Computed values

compound & symmetry & system & functional & V/N [Å³ per atom] & expt. \\
\hline
SnCuPdSb & P3m1 & - & r2SCAN & 19.6 & - \\
AsAlNP & Pmm2 & - & optB88-vdW & 16.1 & - \\
Be$_2$TeS & P$\bar{4}$m2 & - & PET-OMAD-S (machine-learned potential) & 17.9 & - \\
alpha-Sn & Fd-3m & -0.5% biaxial strain in the (001) plane & PBEsol & 34.7 & unstrained Sn (Fd-3m): volume 34.19 Å³/atom (diffraction) \\
ZnKSb & P6$_3$/mmc & - & LDA & 28.8 & volume 31.24 Å³/atom (diffraction) \\
Zn$_2$CdSe$_2$Te & P3m1 & - & PBEsol & 26.1 & - \\
B1 TiC & - & - & PBE & 10.2 & volume 10.13 Å³/atom (diffraction) \\
normal spinel Al$_2$MgO$_4$ & - & at 3 GPa & PET-OMAD-S (machine-learned potential) & 9.4 & Al2MgO4 (Fd-3m) at ambient pressure: volume 9.42 Å³/atom (diffraction) \\
CdTi & P4/nmm & - & PET-OMAD-S (machine-learned potential) & 18.2 & volume 18.88 Å³/atom (diffraction) \\
AlCuTi & I4mm & - & PET-OMAD-S (machine-learned potential) & 14.1 & - \\
CsCl-type PdMg & - & - & EAM (force field) & 18.0 & volume 15.19 Å³/atom (diffraction) \\
Rh$_2$P & Fm$\bar{3}$m & - & PBEsol & 13.7 & volume 13.85 Å³/atom (diffraction) \\
CaCAs$_2$ & R$\bar{3}$m & - & r2SCAN & 30.0 & - \\
alpha-Al & - & -1% uniaxial strain along [001] & MEAM (force field) & 16.5 & unstrained Al (Fm-3m): volume 16.41 Å³/atom (diffraction) \\
TiHf$_2$C$_3$ & P$\bar{3}$m1 & - & PBEsol & 11.5 & - \\
Li2ICl & P4/mmm & - & r2SCAN & 22.2 & - \\
Al$_6$NbTa & Cmmm & - & PET-OMAD-S (machine-learned potential) & 15.6 & - \\
tetragonal Cu$_2$BaS$_2$ & - & +3% biaxial strain in the (001) plane & PET-MAD-S 1.6 (machine-learned potential) & 19.6 & unstrained Cu2BaS2 (Pnma): volume 19.51 Å³/atom (diffraction) \\
NbMo2 & P-3m1 & - & r2SCAN & 16.3 & - \\
WC-type ZrTe & - & +1.2% uniaxial strain along [0001] & PET-OMAD-S (machine-learned potential) & 23.5 & unstrained ZrTe (P-6m2): volume 23.63 Å³/atom (diffraction) \\
3C-SiC & F$\bar{4}$3m & -3.6% biaxial strain in the (001) plane & revTPSS & 9.8 & unstrained SiC (F-43m): volume 10.35 Å³/atom (diffraction) \\
antifluorite Li$_2$S & Fm$\bar{3}$m & - & revPBE & 16.4 & volume 15.62 Å³/atom (diffraction) \\
BGaP$_2$ & R3m & - & PBEsol & 15.6 & - \\
perovskite ZnKF$_3$ & - & at 12 GPa & r2SCAN & 11.9 & ZnKF3 (Pm-3m) at ambient pressure: volume 13.29 Å³/atom (diffraction) \\
CsBr2F & P4/mmm & - & PBEsol & 32.4 & - \\
Al$_3$Ag & I4/mmm & - & SevenNet-l3i5 (machine-learned potential) & 17.1 & - \\
rocksalt ScS & Fm$\bar{3}$m & - & PBEsol & 17.0 & volume 17.23 Å³/atom (diffraction) \\
Cd$_2$SSe & P$\bar{4}$m2 & -0.8% biaxial strain in the (001) plane & PBEsol & 26.4 & - \\
rocksalt LaP & Fm$\bar{3}$m & - & PBEsol & 26.7 & volume 27.18 Å³/atom (diffraction) \\
TaTiC & P3m1 & - & revPBE & 13.7 & - \\
AlScN$_2$ & R$\bar{3}$m & -0.8% biaxial strain in the (0001) plane & LDA & 9.4 & - \\
EuGe2-type CaSi$_2$ & - & - & r2SCAN & 21.4 & volume 22.25 Å³/atom (diffraction) \\